Computed values

Calculations on GaAlSb₂ (space group R3m, #160) with PET-OMAD-S (machine-learned potential) yield a volume of 28.8 Å³ per atom.
Experimentally, Tl (P63/mmc) has a volume of 28.57 Å³/atom (297 K, diffraction). Calculations on Tl (space group P63/mmc) with PBEsol yield a volume of 28.5 Å³ per atom.
Calculations on BaSrF4 (space group P4/mmm) with LDA (VWN) (remark: doubtful: it includes the strain energy of another functional's geometry) yield an energy of mixing from SrF2 and BaF2 in the Fm-3m structure of 15.34 meV/atom.
Calculations on zinc-blende CdS (space group F4̄3m, #216) (ε_biax = +3% in the (001) plane) with PET-OMAD-S (machine-learned potential) yield an energy relative to the unstrained cell of 5.999 meV/atom and a mean in-plane stress, positive in tension of 1.331 GPa.
Experiment gives unstrained ZnSe (phase not stated) a band gap of 2.7 eV (300 K, direct; zincblende and wurtzite not distinguished). With HSE06@PBE, we obtain for ZnSe (space group F-43m) (on the lattice of ZnS) a calculated band gap of 3.15 eV.
With LDA, we obtain for ScAlN₂ (space group R3̄m, #166) an elastic constant C33 of 535.1 GPa, an elastic constant C44 of 154.5 GPa, a Poisson's ratio (Hill average) of 0.219, a longitudinal speed of sound in a polycrystal of 10.45 km/s, a transverse speed of sound in a polycrystal of 6.267 km/s and an elastic Debye temperature of 975.0 K.
Calculations on CaRh₂Ge₂ (space group I4/mmm, #139) with PET-OMAD-S (machine-learned potential) yield a shear modulus (Hill average) of 52.62 GPa, a Young's modulus (Hill average) of 136.1 GPa, an elastic constant C11 of 177.0 GPa, an elastic constant C12 of 82.74 GPa, an elastic constant C13 of 76.34 GPa and an elastic constant C33 of 161.3 GPa.
In the lab, unstrained BN (cubic, F-43m) shows a band gap of 6.4 eV. With HSE03, we obtain for BN (space group F4̄3m, #216) (under uniaxial strain of +1.2% in the [110] direction) a calculated band gap of 5.37 eV.
In the lab, unstrained GaN (P63mc) shows a Young's modulus of 320 GPa, a C11 of 390 GPa (298 K) and a C12 of 145 GPa (single crystal, 300 K). In the lab, unstrained GaN (hexagonal, P63mc) shows a shear modulus of 121 GPa (Voigt average of measured single-crystal stiffnesses). In the lab, unstrained GaN (wurtzite, P63mc) shows a C13 of 106 GPa. Calculations on wurtzite GaN (space group P63mc) (-3% biaxial strain in the (0001) plane) with PBEsol yield a shear modulus (Hill average) of 107.9 GPa, a Young's modulus (Hill average) of 279.6 GPa, an elastic constant C11 of 393.3 GPa, an elastic constant C12 of 174.8 GPa and an elastic constant C13 of 116.1 GPa.
With r2SCAN, we obtain for AgCu₂Sn (space group P6̄m2, #187) a density of states within about 0.2 eV of the Fermi level of 0.398 states/eV per atom and a mean Fermi velocity of 9.805 10⁵ m/s.
With PBEsol+D3(BJ), we obtain for CaZn₅ (space group P6/mmm, #191) a volume of 16.0 Å³ per atom.
In experiments on unstrained AlAs (zinc blende, F-43m), the highest zone-centre phonon is 363 cm⁻¹ (Raman). With PBEsol, we obtain for zinc-blende AlAs (ε = +1.6% along [001], all other strain components zero) (remark: without LO-TO splitting) a highest zone-center phonon of 348 cm⁻¹.